{"formula": "AlGa3N4", "sg": "No. 215", "case": "+2.4% biaxial strain in the (001) plane", "xc": "HSE06", "calculated direct band gap [eV]": 3.331, "expt.": "AlGa3N4 (alloy, P63mc): band gap 3.95 eV (film, 106 nm, 300 K, spectroscopic ellipsometry)"}
{"formula": "PoCl", "sg": "No. 12", "case": "+2.25% biaxial strain in the (001) plane, other dimensions held", "xc": "LDA", "remark": "doubtful: it relaxed to a cell whose proportions differ from the given one's by over 8%; without LO-TO splitting", "highest Γ-point phonon frequency [cm^-1]": 195}